Calculated properties

* ScBeB2 (scandium beryllium boride) in Cmcm, orthorhombic, spin-orbit: if heavy: r²SCAN logarithmically averaged phonon energy ħω_log 54.2 meV, r2SCAN λ⟨ω²⟩ with spin-orbit correction where applied 1105 meV²
* kesterite copper zinc germanium sulfide: Boltzmann transport at a constant relaxation time (r²SCAN's bands fitted to HSE06's, with spin-orbit coupling) hole conductivity effective mass at p = 10²¹ cm⁻³ and 600 K 1.11 m_e, thermopower at 600 K for hole doping of 10²¹ cm⁻³ within the constant scattering time approximation 134 μV/K, ratio of the maximum n-type power factor along the best axis to the worst-axis power factor at the same carrier concentration and 600 K 3.2, p-type power factor anisotropy at 600 K (best-axis peak over worst-axis value at the same doping) 1.0, electron complexity factor at 600 K and n = 10²¹ cm⁻³ 1.5, hole complexity factor at 600 K and p = 10²¹ cm⁻³ 3.6
* Cd4BeTe5 (cadmium beryllium telluride) in I-4, tetragonal: r²SCAN+rVV10 formation energy from the elements -0.50 eV per atom
* intermetallic BaAg2Sn2 in I4/mmm, tetragonal: r²SCAN volume per atom 27.1 Å³/atom [expt.: volume 26.26 Å³/atom (diffraction)]
* intermetallic CoGa3 in P42/mnm, tetragonal: r²SCAN intermediate-to-maximum principal plasma frequency ratio 0.95, solar absorptance αs (flat surface) 51 %, visible light transmittance of a film 10 nm thick 21 %, localised surface plasmon Q factor (−ε1/ε2) for 532 nm light 0.00, reflectance at 532 nm 48 %, reflectance contrast between polarisations at 532 nm 4 points
* Ge3Te2Se6 in Cccm: r²SCAN+rVV10 formation energy from the elements -0.18 eV per atom
* TlCuCd2Sb2S6 in I-42m, tetragonal: r²SCAN G-modulus 14 GPa, Young's modulus E 36 GPa
* intermetallic Ca2Pd2Sn in C2/c, monoclinic: r²SCAN intermediate-to-maximum principal plasma frequency ratio 0.63, solar absorptance αs (flat surface) 42 %, visible light transmittance of a film 10 nm thick 35 %, localised surface plasmon Q factor (−ε1/ε2) for 633 nm light 0.38, reflectance at 633 nm 60 %, reflectance contrast between polarisations at 633 nm 15 points
* ReAsSe in Pmn21, orthorhombic, (100) surface: r²SCAN+rVV10 work function Φ 5.23 eV
* LaPb3O (lanthanum lead oxide) in Cmcm, orthorhombic: r²SCAN ρ 9.19 g/cc, cohesive energy of the solid 4.41 eV per atom, electronic density of states at the Fermi level N(EF) 0.304 per eV per atom
* KHf2P3O12 in R-3c, rhombohedral, temperature: 300: Boltzmann equation in PET-MAD, on a structure that the potential relaxed and DFT didn't phonon ⟨Γ/ω⟩ at 300 K (MLIP, BTE) 9.12 %
* DyInI3Br in P21/c, monoclinic: r²SCAN+rVV10 volume per atom 40.0 Å³/atom
* VSi2 (vanadium disilicide) in F222, orthorhombic, spin-orbit: if heavy: anisotropic Eliashberg theory in r²SCAN anisotropic Eliashberg Tc (r2SCAN, with any spin-orbit correction) 0.2 K
* AlMoO4 (aluminum molybdenum oxide) in Cmmm, orthorhombic: Boltzmann equation in r²SCAN+U proportion of κ_lat due to intermode phonon tunnelling at 300 K (Boltzmann transport, r²SCAN+U) 1.93 %, average phonon linewidth-to-frequency ratio at 300 K from the Boltzmann transport equation with r2SCAN+U 1.57 %
* BaMn2OTe2 in Imm2: r²SCAN ρ 5.11 g/cc, signed distance to the hull of all other phases (positive above) -2 meV atom⁻¹, cohesive energy of the solid 4.19 eV per atom
* Cu3AlGeS5 in P1: r²SCAN volume per atom 18.3 Å³/atom
* Al4Rh2O9 in P-3c1, temperature: 300: r²SCAN LTC in the direction of easiest heat flow at 300 K from the phonon Boltzmann equation at the r2SCAN level 25.71 W m-1 K-1, Tr(κL)/3 of the isotopically pure material at 300 K (BTE, r2SCAN functional) 25.49 W m-1 K-1, four-phonon scattering fraction for heat-carrying modes at 300 K from the Boltzmann transport equation with r2SCAN 1.7 %, phonon mean-free-path at a normalised accumulated thermal conductivity of 0.5 at 300 K (Peierls–Boltzmann equation, r²SCAN) 128.3 nm, r2SCAN phonon thermal conductivity in the a direction at 300 K from Boltzmann transport theory 25.71 W m-1 K-1, BTE-calculated b-direction phonon thermal conductivity κph at 300 K in r2SCAN 25.71 W m-1 K-1
* sulvanite-type copper tantalum telluride: DD-r²SCANH with spin-orbit coupling computed band-gap energy 1.70 eV
* L12 LuGa3: r²SCAN r2SCAN resistivity of a square wire of width 8 nm at 300 K 25.2 μΩ-cm
* In2Te3Se2 in Cm, monoclinic: G0W0 with spin-orbit coupling computed band-gap energy 1.91 eV
* CaGa2N2 (calcium gallium nitride) in R-3m, rhombohedral: r²SCAN G-modulus 100 GPa, Young's modulus E 240 GPa
* HgZnTe2 in Pna21: HSE06 net spin moment 0.00 μB/atom
* Ag2PdO3 (silver palladium oxide) in C2/m, monoclinic, (401) surface: r²SCAN surface formation energy 0.95 J/m2
* Lu2Ni2O7 (lutetium nickel oxide) in Fd-3m, cubic: r²SCAN+U volume per atom 10.3 Å³/atom